DFT results

Measurements on undoped LaAlO3 (R-3c) find a band gap of 5.6 eV (single crystal, optical measurement). When a phosphorus dopant on an aluminum site in rhombohedral perovskite lanthanum aluminium oxide (12.5% P doping) is calculated with hybrid DFT (HSE06), the theoretical maximum bandgap in the neighbourhood of the Fermi energy is 3.179 eV and the theoretical highest occupied to lowest unoccupied eigenvalue gap is 3.179 eV. We ran hybrid DFT (HSE06) on the (11-20) surface of GdCuGe (space group P63/mmc) (6.3 Å film) (remark: doubtful: it includes the strain energy of another functional's geometry) and found that its surface energy is 1.59 J/m^2. We ran DFT (r2SCAN) on a sheet of lanthanum(II) bromide and found that its lattice constant a is 4.134 Å and its thickness between the outermost atoms is 3.808 Å. We ran DFT-PBEsol on an antimony dopant on a germanium site in NiNbGe (space group I4/mmm) (site fraction 1/10) and found that its electronic density of states near the Fermi level (within about 0.4 eV) is 0.636 states/eV per atom.